First-principles data

Formula, Symmetry, Case, Theory, Remark, Result, expt.
orthorhombic Na2HgPb intermetallic, Cmcm, -, r2SCAN+rVV10, -, volume 28 Å^3/atom, -
B1 DyAs, -, -, r²SCAN, -, volume 24 Å^3/atom, volume = 24.14 Å³/atom (diffraction)
Y3InN, Pm-3m, -, r²SCAN, -, "absolute ratio of negative- to positive-Grüneisen mode contributions to thermal expansion at 300 K, calculated with r²SCAN 0.00 %; r2SCAN full-QHA average linear CTE at 300 K 9.3 ppm/K", -
Tl2O3, Ia-3, no spin, r2SCANh, -, calculated minimum direct band gap 0.17 eV; mass per unit volume 10.35 g/cc, "Tl2O3 (Ia-3): band gap = 1.4 eV (degenerate n-type), density = 10.11 g/cm³"
rhombohedral La4GeAsTe2, R-3m, -, "r2SCAN, for the best-conducting or the mean polarisation", above a zero of ε1 at 0.79 eV that is too damped to count, energy of the first plasmon for the polarisation of highest conductivity or averaged over polarisations 10.39 eV, -
trigonal barium calcium oxide (Ba2CaO3), P-3m1, -, r²SCAN, -, shear elastic modulus 42 GPa; Young's modulus 108 GPa, -
LaTh, P4/mmm, -, GGA-PBEsol, -, ρ(300 K) 40 uOhm cm, -
rhombohedral manganese rhodium sulfide (Mn4RhS8), R3m, temperature: 300, r²SCAN, "without scattering by electrons or spins; metallic, and in good metals electrons carry most of the heat; the lattice part leaves out scattering by electrons, so may be too high", "κ_L along the highest-κ direction at 300 K (r2SCAN, BTE) 5.52 W/m·K; isotropic average of the lattice thermal conductivity tensor at 300 K without isotopic disorder (phonon Boltzmann equation, r2SCAN meta-GGA) 4.83 W/m·K; lattice thermal conductivity κ_a at 300 K from r2SCAN BTE calculations 4.46 W/m·K; r2SCAN lattice thermal conductivity κ_L in the b direction at 300 K from the phonon Boltzmann equation 4.46 W/m·K; c-axis phonon thermal conductivity κ_ph at T = 300 K (Boltzmann transport equation, r²SCAN meta-GGA) 5.52 W/m·K", -
orthorhombic magnesium mercury selenide (MgHg2Se3), Imm2, temperature: 300, HSE, -, HSE06 κ_ph(300 K) along the crystallographic c axis from the Peierls–Boltzmann equation 1.25 W/m·K, -
monoclinic thallium titanium oxide (Tl2Ti2O7), C2/m, -, "G0W0@r2SCAN, before the exciton", -, one-shot GW bandgap before subtracting the exciton binding energy 3.22 eV, -
YNi2Ga5, Immm, -, r²SCAN, -, mass per unit volume 7.22 g/cc; decomposition energy (negative if stable) 49 meV/atom; cohesive energy per atom 3.96 eV/atom; total density of states (TDOS) at E_F 0.28 per eV per atom, -
orthorhombic Li8As2Te, Immm, -, r²SCAN, -, mass per unit volume 3.04 g/cc; decomposition energy (negative if stable) 32 meV/atom; cohesive energy per atom 2.77 eV/atom, -
trigonal magnesium cadmium selenide (Mg4CdSe5), P3m1, -, HSE, -, calculated bandgap 2.6 eV, -
cubic yttrium indium oxide (Y3In5O12), Ia-3d, -, r²SCAN, -, compression modulus 141 GPa, -
orthorhombic NaSi2N3, Cmc21, -, r²SCAN, -, "κ_L along the highest-κ direction at 300 K (r2SCAN, BTE) 42.20 W/m·K; relative increase in r²SCAN κ_lat at T = 300 K on removing phonon-isotope scattering 0.56 %", -
tetragonal Ir2TiAl intermetallic, I4/mmm, -, r²SCAN, -, volume 14 Å^3/atom, -
orthorhombic cesium lithium niobium telluride (Cs2LiNbTe4), Fddd, -, "r2SCAN+rVV10 with independent particles and HSE06's gap, at long wavelengths", -, IPA birefringence Δn(0) in the static limit 0.104; long-wavelength refractive index (IPA) 2.41, -
orthorhombic In2SiO5, Pnnm, "temperature: 300, mass of: In, mass: 27.0", "Boltzmann equation in r2SCAN, with In's mass set to 27", -, "average lattice thermal conductivity at 300 K (BTE, r2SCAN) with the atomic mass of one element changed 8.18 W/m·K; lattice thermal conductivity along the most conductive direction at 300 K (BTE, r2SCAN, atomic mass of one element changed) 9.81 W/m·K; κ_lat along the lowest-conductivity axis (T = 300 K, BTE, r²SCAN, mass of one atomic species changed) 5.82 W/m·K; ratio of κ_ph along the most conductive direction to that along the least conductive at 300 K with one element assigned a different mass (Boltzmann transport, r²SCAN meta-GGA) 1.69; orientationally averaged lattice thermal conductivity κ_l at 300 K with monoisotopic elements and mass substitution on one species (Peierls–Boltzmann equation, r2SCAN) 8.21 W/m·K; mean relative phonon linewidth at 300 K (BTE, r2SCAN, one element's mass changed) 1.49 %", -
hexagonal rubidium manganese bromide (RbMnBr3), P63cm, -, r2SCAN+U+rVV10, -, compression modulus 19 GPa, -
orthorhombic Ta7W5 intermetallic, Cmmm, (130) surface, r²SCAN, -, surface energy per unit area 3.0 J m-2, -
monoclinic lithium copper iron oxide (Li5Cu2Fe5O12), C2, -, r2SCAN+U, -, net magnetic moment μ 0.0 μB per atom, -
orthorhombic HfGeTe3, Pnma, -, HSE, -, calculated minimum direct band gap 0.59 eV, -
trigonal bismuth aluminum sulfide (Bi4Al2S9), P-3c1, (0001) surface, r2SCAN+rVV10, -, ionisation energy 4.7 eV, -
Ba2CrNbO6, R-3m, temperature: 300, r²SCAN, -, "four-phonon (4ph) share of scattering among the phonons responsible for heat transport at 300 K from the Peierls–Boltzmann equation in r2SCAN 9.8 %; Λ_50 at 300 K (phonon BTE, r2SCAN) 24.8 nm", -